Computed values

With LDA, we obtain for orthorhombic Ba$_2$Ru$_2$N$_3$F$_3$ [Fmm2, no. 42] (under uniaxial strain of -1.6% in the [100] direction) a density of states within about 0.2 eV of the Fermi energy of 0.186 states/eV per atom. Calculations on Cs [Im-3m] (-3% biaxial strain in the (111) plane) with LDA yield a density of states within about 0.2 eV of the Fermi energy of 1.264 states/eV per atom and an average v$_F$ of 5.266 10⁵ m/s. With PBE, we obtain for hexagonal TcN (technetium mononitride) [P6$_3$/mmc, no. 194] a density of states within about 0.2 eV of the Fermi energy of 0.653 states/eV per atom, an average v$_F$ of 5.425 10⁵ m/s, a VRH shear modulus G of 161.8 GPa, an aggregate Young's modulus Y (VRH) of 420.6 GPa, a c$_{11}$ of 535.8 GPa and a c$_{12}$ of 142.5 GPa. Calculations on WRe3 [P4/mmm] with PBEsol yield a density of states within about 0.2 eV of the Fermi energy of 0.911 states/eV per atom, a VRH shear modulus G of 127.9 GPa, an aggregate Young's modulus Y (VRH) of 344.0 GPa, a c$_{11}$ of 566.5 GPa, a c$_{12}$ of 217.5 GPa and a c$_{13}$ of 319.7 GPa. With PBEsol, we obtain for tetragonal ordered Si$_{0.5}$Sn$_{0.5}$ [I$\bar{4}$m2, no. 119] a density of states within about 0.2 eV of the Fermi energy of 0.420 states/eV per atom and an average v$_F$ of 12.08 10⁵ m/s. With LDA, we obtain for tetragonal LaAlGe (lanthanum aluminum germanide) [I4$_1$md, no. 109] a density of states within about 0.2 eV of the Fermi energy of 0.233 states/eV per atom. Calculations on trigonal PtBi$_2$ (platinum dibismuthide) [P$\bar{3}$m1, no. 164] (relaxed from P$\bar{3}$m1) with r²SCAN yield a density of states within about 0.2 eV of the Fermi energy of 0.588 states/eV per atom. Calculations on PtCu [P4/mmm] (at 9 GPa) with PBEsol yield a density of states within about 0.2 eV of the Fermi energy of 0.878 states/eV per atom and an average v$_F$ of 4.055 10⁵ m/s. With PBEsol, we obtain for tetragonal RuHfSr2O6 [I4/m] (+2% biaxial strain in the (001) plane) a density of states within about 0.2 eV of the Fermi energy of 0.273 states/eV per atom, a spin polarisation of the electronic states near the Fermi level of -91.46 %, a maximum local spin moment of 1.388 Bohr magnetons, an energy difference ΔE with respect to the unstrained lattice of 10.30 meV/atom and an average in-plane stress (σ$_{xx}$ + σ$_{yy}$)/2 (tensile > 0) of 6.527 GPa. With PBE, we obtain for orthorhombic ordered Zr$_{0.5}$Ti$_{0.5}$Si [Pmmn, no. 59] a density of states within about 0.2 eV of the Fermi energy of 0.407 states/eV per atom. Calculations on tetragonal CaCo$_2$As$_2$ (calcium cobalt arsenide) [I4/mmm, no. 139] with r²SCAN yield a density of states within about 0.2 eV of the Fermi energy of 0.434 states/eV per atom, a spin polarisation of the electronic states near the Fermi level of 14.69 % and a maximum local spin moment of 0.854 Bohr magnetons. In the lab, it shows an ordered moment of 0.37 μB (for Co, 10 K, saturation magnetisation). With PBE, we obtain for monoclinic Hf$_2$Ti$_2$CN$_3$ [Cm, no. 8] (+1.6% equibiaxial strain in (001), other strain components zero) a density of states within about 0.2 eV of the Fermi energy of 0.380 states/eV per atom, an energy difference ΔE with respect to the unstrained lattice of 10.21 meV/atom and an average in-plane stress (σ$_{xx}$ + σ$_{yy}$)/2 (tensile > 0) of 9.155 GPa. With optB88-vdW, we obtain for tetragonal Li$_2$BC$_2$ [I4/mmm, no. 139] (in the unit cell of Ga$_2$BC$_2$) a density of states within about 0.2 eV of the Fermi energy of 0.534 states/eV per atom. With revPBE, we obtain for alpha-hafnium metal a density of states within about 0.2 eV of the Fermi energy of 0.789 states/eV per atom and an average v$_F$ of 4.021 10⁵ m/s. With AM05, we obtain for trigonal intermetallic PtNiCo$_3$ [P3m1, no. 156] a density of states within about 0.2 eV of the Fermi energy of 0.936 states/eV per atom, a spin polarisation of the electronic states near the Fermi level of -64.86 % and a maximum local spin moment of 1.802 Bohr magnetons. Calculations on cubic perovskite barium ruthenium trioxide (uniaxial strain ∥ [111]: +2%, transverse dimensions constant) with PBEsol (remark: doubtful) yield a density of states within about 0.2 eV of the Fermi energy of 0.665 states/eV per atom, a maximum local spin moment of 0.697 Bohr magnetons and an energy difference ΔE with respect to the unstrained lattice of 4.943 meV/atom.